Formula & Space group & Case & lab value & Method & Remark & Result \\
\hline
rhombohedral aluminum gallium oxide (AlGa3O6) & R3, no. 146 & - & - & vdW-DF2 & doubtful: it includes the strain energy of another functional's geometry & formation energy -2.29 eV/atom \\
rhombohedral PtCuAl4 intermetallic & R-3m, no. 166 & neutral aluminum vacancy (10-fold site), supercell size: 24 atoms & - & DFT (r2SCAN) & - & mean outward shift of the defect site's first shell of neighbours 0.013 Å; largest shift of a host atom 0.125 Å \\
(1 0 0) tetragonal strontium hafnate surface & - & thickness t = 11.4 Å & SrHfO3 (Pnma): band gap 6.1 eV (film, spectroscopic ellipsometry) & DFT-PBE & - & calculated smallest direct gap 3.959 eV \\
zincblende cadmium sulfide & - & - & formation enthalpy -148 kJ/mol (give or take 0.022, at 298 K, by oxide melt solution calorimetry) & PET-OMat-S (machine-learned potential) & - & formation energy -0.65 eV/atom \\
hexagonal molybdenum chromium telluride (MoCrTe4) & P-6m2, no. 187 & neutral chromium vacancy, pure-element reservoirs, 24-atom supercell & - & MACE-MPA-0 (machine-learned potential) & doubtful: it includes the strain energy of another functional's geometry & formation energy 1.08 eV \\
trigonal ZnAl2 intermetallic & P-3m1, no. 164 & (10-10) facet, thickness t = 9.7 Å & - & MACE-MPA-0 (machine-learned potential) & - & surface energy 0.77 J/m2 \\
monoclinic tungsten molybdenum silicide (WMoSi4) & C2/m, no. 12 & (1 0 0) facet, thickness t = 7.8 Å & - & RPBE & doubtful: it includes the strain energy of another functional's geometry & surface energy 2.25 J/m2 \\
germanium (Ge) & - & (1 1 1) facet, H-terminated 9.8 Å slab & - & WC & - & ionization potential 4.45 eV \\